{"formula": "trigonal Bi2SbSe3", "sg": "No. 156", "case": "lattice fixed to that of Bi2SbTe3", "xc": "PBE+D3(BJ)", "DOS near EF (about ±0.4 eV) [states/eV per atom]": 0.143}
{"formula": "cubic ordered In0.75Ga0.25P", "sg": "No. 215", "case": "uniaxial ε_[111] = -3%, ε⊥ = 0", "xc": "PBEsol", "calculated band-gap energy [eV]": 0.8, "lab value": "In0.75Ga0.25P (P63mc): band gap = 1.6 eV (nanostructure, 10 K, photoluminescence assigned to band-to-band emission)"}
{"formula": "cubic Al3NRh", "sg": "No. 221", "xc": "PBE", "average volume per atom [Å3/atom]": 12}
{"formula": "trigonal ordered Mg0.25Cd0.75O", "sg": "No. 156", "case": "[0001] axis strained uniaxially by +0.5%", "xc": "LDA", "average volume per atom [Å3/atom]": 15}